According to DFT (r2SCAN), Mn₄HfPb₅O₁₅ (space group Cmm2) has a maximum site-projected spin moment of 3.050 μ_B. According to RPBE, Cu₂AgGe (space group Pm) has an average DOS within approximately ±0.2 eV of the Fermi level of 0.263 states/eV per atom. According to DFT-PBEsol, TiPtSi (space group Pnma) (-4.5% biaxial strain in the (001) plane, other dimensions held) has an energy relative to the unstrained structure of 95.02 meV atom⁻¹ and a half-trace of the in-plane stress tensor (compression negative) of -26.11 GPa. At the PET-OMat-S (machine-learned potential) level, In4AlP3Sb2 (space group R3m) shows an enthalpy of formation of -0.14 eV per atom. At the DFT-PBE level, omeiite (OsAs₂) (space group Pnnm) shows a volumetric mass density of 10.82 g/cc, a ⟨d_NN⟩ of 2.468 Å, a unit cell dimension a of 5.472 Å, a b-axis lattice constant of 6.251 Å, a lattice parameter c of 3.050 Å and a ⟨d_NN⟩ (Os site, 6-fold coordination) of 2.493 Å. When OsAs2 (Pnnm) is measured, the density is 11.2 g/cm³ (omeiite, 298 K, calculated from cell of natural mineral, about 14% Ru on Os site, X-ray cell) and a = 5.406, b = 6.175, c = 2.994 Å (298 K, diffraction, on the paper's own axes). At the PET-MAD-S 1.6 (machine-learned potential) level, LiNa₂S₃ (space group Amm2) shows a mean atomic volume of 20.5 Å3/atom. At the PBE+D3(BJ) level, Cd₃SSe₂ (space group Cc) (remark: doubtful: it includes the strain energy of another functional's geometry) shows an energy difference ΔE with respect to the Imm2 ordered configuration of -0.425 meV atom⁻¹. At the DFT-PBEsol level, 2H-AlAuO₂ (space group P6₃/mmc) shows a unit cell dimension a of 2.898 Å, a lattice parameter c of 12.18 Å, a volumetric mass density of 9.601 g/cc and a ⟨d_NN⟩ of 1.966 Å. According to r²SCANh, PtHfSi (space group Pnma) has a calculated band-gap energy of 0.00 eV. At the DFT-PBE level, indium phosphide shows a unit cell dimension a of 5.954 Å, a volumetric mass density of 4.587 g/cc, a ⟨d_NN⟩ of 2.578 Å, a distance from phosphorus to the closest atom in its first coordination shell of 2.578 Å and a distance from phosphorus to the furthest atom in its first coordination sphere of 2.578 Å. As measured, it has a = 5.869 Å (cubic) and a density of 4.81 g/cm³ (cubic, 300 K). At the MACE-MPA-0 (machine-learned potential) level, VTaN₂ (space group P6̄) (remark: without LO-TO splitting) shows a top zone-centre optical mode of 498 cm^-1. At the DFT-PBEsol level, Au2PdIn (space group P3m1) (remark: doubtful) shows a mean carrier speed at the Fermi energy of 7.472 10⁵ m/s. At the DFT (LDA) level, Sn₃ZnO₄ (space group P4mm) (at 1 GPa) shows a mean atomic volume of 16.0 Å3/atom. At the MACE-MPA-0 (machine-learned potential) level, stannite-type CFTSe shows a mean atomic volume of 23.6 Å3/atom. According to AM05, defect chalcopyrite manganese thiogallate (spins ferromagnetic) has a maximum site-projected spin moment of 3.954 μ_B. At the DFT-PBEsol level, potassium hexachlorotungstate(IV) (space group Fm3̄m) (at 1 GPa) shows a unit cell dimension a of 9.525 Å, a volumetric mass density of 3.650 g/cc, a ⟨d_NN⟩ of 2.576 Å and a ⟨d_NN⟩ (W site, 6-fold coordination) of 2.350 Å. In experiments on K2WCl6 (K2PtCl6 type, Fm-3m) at ambient pressure, a = 9.88 Å. According to DFT-PBE, LiGaTe2 (space group R3m) (on the lattice of LiInTe2) has a minimum optical phonon frequency ω_min at the Γ point (imaginary modes negative) of 41.22 cm^-1. At the revPBE level, SbFeCTe (space group Pmn2₁) shows a net magnetic moment μ of 0.00 μ_B/atom. According to DFT-PBE, rock-salt SrSe (space group Fm-3m) has a total (electronic + ionic) dielectric constant of 11.9. Measurements on it find a static permittivity of 8.5. At the DFT (LDA) level, AgCu₃Nb₂ (space group R3̄m) shows an enthalpy of formation of 0.25 eV per atom. According to GFN1-xTB (tight binding), CuPt-ordered AlGaAs₂ (space group R3m) (+0.75% uniaxial strain along [0001]) has a minimum optical phonon frequency ω_min at the Γ point (imaginary modes negative) of 44.75 cm^-1. According to DFT (r2SCAN), Nb₂TaSrO₆ (space group Amm2) (-2% biaxial strain in the (100) plane) has a mean atomic volume of 12.4 Å3/atom. At the WC level, TiW₂Si₃ (space group Cm) shows an average DOS within approximately ±0.2 eV of the Fermi level of 0.379 states/eV per atom. At the DFT-PBE level, SnGeSb4Te8 (space group C2/m) (-0.8% biaxial strain in the (100) plane) shows a unit cell dimension a of 26.72 Å, a b-axis lattice constant of 4.276 Å, a lattice parameter c of 7.600 Å, a volumetric mass density of 6.532 g/cc, a ⟨d_NN⟩ of 2.984 Å and a distance from tellurium to the closest atom in its first coordination shell of 2.965 Å. At the DFT (r2SCAN) level, ZnBa₃P₂S (space group P4/mmm) shows a calculated min. direct gap of 1.072 eV. According to MS2, NbTaCN (space group P3m1) (+1% biaxial strain in the (0001) plane) has an average DOS within approximately ±0.2 eV of the Fermi level of 0.424 states/eV per atom and a mean carrier speed at the Fermi energy of 4.558 10⁵ m/s. According to DFT-PBEsol, SnWO5 (space group Pm) (+3.6% uniaxial strain along [001], other dimensions held) (remark: doubtful) has an electron effective mass of 0.42 m_e. At the DFT-PBEsol level, MoHfCN (space group P3m1) shows an average DOS within approximately ±0.2 eV of the Fermi level of 0.748 states/eV per atom and a mean carrier speed at the Fermi energy of 3.082 10⁵ m/s. According to DFT-PBE, PZT 50/50 (space group I4mm) has an enthalpy of formation of -2.38 eV per atom. According to HSE06@PBE, olivine-type SnMg₂S₄ (+2.4% uniaxial strain along [010], other dimensions held) has a calculated band-gap energy of 3.05 eV. In the lab, unstrained SnMg2S4 (orthorhombic, Pnma) shows a band gap of 2.05 eV (approximate). According to HSE06@PBE, a 2D slab of BiSbSeTe₂ has a calculated band-gap energy of 1.08 eV. At the SevenNet-0 (machine-learned potential) level, AlLaPbO₄ (space group I4mm) shows an enthalpy of formation of -2.59 eV per atom.